compound	symmetry	case	functional	average volume per atom [A^3/atom]	measured
C$_{12}$H$_{12}$N$_2$Te$_2$	P$\bar{1}$	-	r2SCAN+D3(BJ)	11.3	volume = 11.63 Å³/atom (93 K, diffraction)
CCoLa$_2$Mg	P4/mmm	-	HSE06 hybrid DFT	21.7	-
Au$_2$FeIn$_2$	P$\bar{3}$m1	-	r2SCAN meta-GGA	20.2	-
ScCrW4	Cm	at 3 GPa	r2SCAN meta-GGA	15.6	-
Rh$_2$Si$_2$U	I4/mmm	-	SevenNet-l3i5 (machine-learned potential)	16.3	volume = 16.10 Å³/atom (diffraction)
IrPd2	I4/mmm	at 8 GPa	PET-MAD-S 1.6 (machine-learned potential)	14.1	-
F$_6$GaInNi	P312	-	HISS	16.1	-
GaSc$_3$	Immm	-	r2SCAN meta-GGA	21.6	-
C$_{14}$H$_{16}$Cl$_2$N$_2$O$_6$	P$\bar{1}$	-2.4% (100) biaxial strain	PET-MAD-S 1.6+D3(BJ) (machine-learned potential)	9.3	unstrained C14H16Cl2N2O6 (P-1): volume = 9.91 Å³/atom (180 K, diffraction)
Co$_3$Ti$_2$Zr	P4/mmm	-	MACE-MPA-0 (machine-learned potential)	14.1	-
La2PdAuAg4	P1	P1 order with 33% unlike pairs	DFT (PBEsol)	20.6	-
As$_3$Na$_2$Pb$_4$Rb$_2$Sb	Cm	+2% (001) biaxial strain	SevenNet-l3i5 (machine-learned potential)	35.7	-